| formula | space group | system | theory | remark | result | measured |
|---|---|---|---|---|---|---|
| CsCl-type LuPd | Pm3̄m | - | r2SCAN meta-GGA | - | lattice parameter along the a axis 3.428 Å | a = 3.415 Å (CsCl type) |
| Hf₅Sn₃ | P6₃/mcm | - | r2SCAN+rVV10, corrected for spin-orbit coupling | - | formation energy from the elements -0.47 eV atom⁻¹ | - |
| alpha-Bi₂Mo₃O₁₂ | - | - | rev-vdW-DF2 | - | lattice parameter along the a axis 7.739 Å; b 11.457 Å; unit cell dimension c 11.887 Å; crystallographic angle β 114.70 deg | - |
| zinc-blende ZnSe | F-43m | - | SCAN | without LO-TO splitting | highest phonon wavenumber at q = 0 (without LO–TO splitting) 207 cm^-1 | highest zone-centre phonon 205 cm⁻¹ (zinc blende, powder, 300 K, Raman scattering) |
| hexagonal La2O2S | P-3m1 | on the r2SCAN structure | LC-ωPBE | - | calculated bandgap 9.18 eV | - |
| pyrite-type RhSe2 | Pa-3 | - | DFT (PBE) | - | formation energy from the elements -0.40 eV atom⁻¹ | - |
| cristobalite-type BO₄P | - | - | BEEF-vdW | - | V/N 10.8 Å3/atom | volume 10.38 Å³/atom (diffraction) |
| Be2C | Fm-3m | - | BLYP | - | elastic stiffness constant C33 568 GPa; elastic stiffness constant C44 187 GPa; elastic stiffness constant C66 187 GPa | - |
| AgRb₂S₄V | Fddd | - | B3LYP | - | calculated bandgap 2.76 eV | - |
| monoclinic C₂Th | - | - | r2SCAN0 | - | formation energy from the elements -0.40 eV atom⁻¹ | formation enthalpy -117.2 kJ/mol (monoclinic, 298 K) |
| Al₆BeO₁₀ | P2₁/c | - | DFT (PBEsol) | - | calculated smallest valence-to-conduction band separation at the same k-point 5.33 eV | - |
| cubic diamond (C) | - | structure relaxed with r2SCAN+rVV10 | r2SCAN meta-GGA | - | electronic dielectric constant 5.78 | electronic permittivity 5.7 (diamond, square of refractive index) |